CuGa2O2(PO4) (C2)
functional: HSE
V/N: 14 Å3/atom

AuPdSe4 (P2/m)
functional: r2SCAN+rVV10
V/N: 22 Å3/atom

BF16Mg6Rb (P21/m)
functional: r²SCAN
V/N: 13 Å3/atom

As5GaIn4 (C2)
functional: HSE
V/N: 27 Å3/atom

Al2Cr2Se5 (R-3m)
functional: r2SCAN+rVV10
V/N: 22 Å3/atom

Zr4Ta9C11 (P-1)
functional: r²SCAN
V/N: 13 Å3/atom

CaGeO3 (R-3)
functional: HSE
V/N: 12 Å3/atom
observed: CaGeO3 (Pnma): volume 10.32 Å³/atom (diffraction)

Cu7N16Ta7TcTi (C2/m)
functional: r²SCAN
V/N: 12 Å3/atom

B2Co3Sc (P6/mmm)
functional: GGA-PBEsol
V/N: 10 Å3/atom
observed: volume 10.27 Å³/atom (diffraction)

Mg8Ni15PdO24 (Cmm2)
functional: r2SCAN+U
V/N: 9 Å3/atom

HfN4ThZr (Cmc21)
functional: r²SCAN
V/N: 13 Å3/atom

Tl2Cd3ZnO4(BO3)2 (Pbam)
functional: r²SCAN
V/N: 12 Å3/atom